Simulation summary

With TM, we obtain for rhombohedral SnGe₅C₂ in R3m (+0.75% (0001) biaxial strain) a DOS within ~0.2 eV of E_F of 0.088 states/eV per atom.
Calculations on tetragonal PtRu in P4/mmm (+2.25% shear deformation between [100] and [001]) with vdW-DF-cx yield a DOS within ~0.2 eV of E_F of 1.404 states/eV per atom, a ⟨v_F⟩ of 4.831 10⁵ m/s, an elastic strain energy of 4.847 meV atom⁻¹ and a shear stress τ of 4.767 GPa.
With TM, we obtain for tetragonal Pd₅Rh in P4/mmm a DOS within ~0.2 eV of E_F of 2.008 states/eV per atom.
With r2SCAN, we obtain for tetragonal Ga₂PN in P4/mmm (+2.4% (001) biaxial strain) a DOS within ~0.2 eV of E_F of 0.456 states/eV per atom, a ⟨v_F⟩ of 4.837 10⁵ m/s and an average in-plane stress (tensile positive) of 5.614 GPa.
Calculations on ZrCo2As2 in I4/mmm (on the lattice of ZrCo2P2) with PBEsol yield a DOS within ~0.2 eV of E_F of 0.486 states/eV per atom, a spin polarization near E_F of -6.52 % and a largest atomic spin magnetic moment of 0.477 μB.
Calculations on hexagonal MnCoGe in P63/mmc with r2SCAN yield a DOS within ~0.2 eV of E_F of 0.396 states/eV per atom, a spin polarization near E_F of -2.36 % and a largest atomic spin magnetic moment of 3.656 μB. As measured, MnCoGe (P63/mmc) has an ordered moment of 2.4 μB (hexagonal Ni2In-type, for Mn, NMR).
Calculations on hexagonal GaInPd₂Ti₂ in P-6m2 with r2SCAN yield a DOS within ~0.2 eV of E_F of 0.666 states/eV per atom, a polarization-averaged intraband plasma energy of 4.710 eV, an in-plane Drude plasma frequency of 2.999 eV, an ω_p ∥ c of 6.970 eV, an orientation-averaged ρλ product of 10.64 10⁻¹⁶ Ω m² and a ρλ perpendicular to the c-axis of 23.29 10⁻¹⁶ Ω m².
Calculations on tetragonal Ir₂Ti₂Eu in I4/mmm with PBEsol yield a DOS within ~0.2 eV of E_F of 1.431 states/eV per atom, a spin polarization near E_F of 43.36 %, a Voigt–Reuss–Hill shear modulus of 30.94 GPa, an aggregate Young's modulus Y (VRH) of 86.47 GPa, an elastic tensor component C11 of 163.8 GPa and an elastic tensor component C12 of 134.7 GPa.
With WC, we obtain for tetragonal Zn₂PS₄ in I-42m (lattice fixed to that of Cu₂PS₄) a DOS within ~0.2 eV of E_F of 0.371 states/eV per atom.
With LDA, we obtain for cubic Ag₅Ba in F-43m a DOS within ~0.2 eV of E_F of 0.599 states/eV per atom.
With r2SCAN+rVV10, we obtain for orthorhombic ZnPd₂Ca₂ in Immm a DOS within ~0.2 eV of E_F of 0.375 states/eV per atom.
With HSE06, we obtain for δ-tungsten monocarbide (+2.4% uniaxial deformation along [0001]) a DOS within ~0.2 eV of E_F of 0.075 states/eV per atom, an elastic strain energy of 17.72 meV atom⁻¹ and a σ (uniaxial, tension positive) of 22.82 GPa.
With LDA, we obtain for cubic AuPdCa₂ in Fm-3m a DOS within ~0.2 eV of E_F of 0.471 states/eV per atom and a ⟨v_F⟩ of 6.756 10⁵ m/s.
With HSE06, we obtain for Zr2Si2TeSe in P4mm (-2% biaxial strain in the (110) plane) a DOS within ~0.2 eV of E_F of 0.077 states/eV per atom, an elastic strain energy of 9.459 meV atom⁻¹ and an average in-plane stress (tensile positive) of -4.067 GPa.
Calculations on orthorhombic W₃Mo in Immm (-1% (010) biaxial strain) with HSEsol yield a DOS within ~0.2 eV of E_F of 0.347 states/eV per atom, a ⟨v_F⟩ of 8.876 10⁵ m/s, an elastic strain energy of 5.812 meV atom⁻¹ and an average in-plane stress (tensile positive) of -6.197 GPa.
With r2SCAN, we obtain for rhombohedral AlGeSi₆ in R3 a DOS within ~0.2 eV of E_F of 0.212 states/eV per atom.
With PBEsol, we obtain for hexagonal GaZnHf₄C₂ in P-6m2 a DOS within ~0.2 eV of E_F of 0.515 states/eV per atom, a Voigt–Reuss–Hill shear modulus of 82.28 GPa, an aggregate Young's modulus Y (VRH) of 206.5 GPa, an elastic tensor component C11 of 292.3 GPa, an elastic tensor component C12 of 86.19 GPa and an elastic tensor component C13 of 68.59 GPa.
Calculations on tetragonal RuW in P4₂/mmc with PBEsol yield a DOS within ~0.2 eV of E_F of 1.242 states/eV per atom.
With HSE06, we obtain for tetragonal ZnInHf in P4/nmm a DOS within ~0.2 eV of E_F of 0.392 states/eV per atom.
Calculations on tetragonal CuZrHf₄ in P4/mmm with vdW-DF2 yield a DOS within ~0.2 eV of E_F of 1.165 states/eV per atom.
With HSEsol, we obtain for Mg3Pt2ZnGa3 in P-62m a DOS within ~0.2 eV of E_F of 0.233 states/eV per atom.
Calculations on LaGeS in P4/nmm with r2SCAN+SOC yield a DOS within ~0.2 eV of E_F of 0.408 states/eV per atom.
Calculations on tetragonal titanium monoboride in I4₁/amd with HISS yield a DOS within ~0.2 eV of E_F of 0.302 states/eV per atom.
Calculations on 2H-niobium(IV) sulfide (+1% uniaxial deformation along [11-20]) with rVV10 yield a DOS within ~0.2 eV of E_F of 0.971 states/eV per atom, an elastic strain energy of 0.916 meV atom⁻¹ and a σ (uniaxial, tension positive) of 1.409 GPa.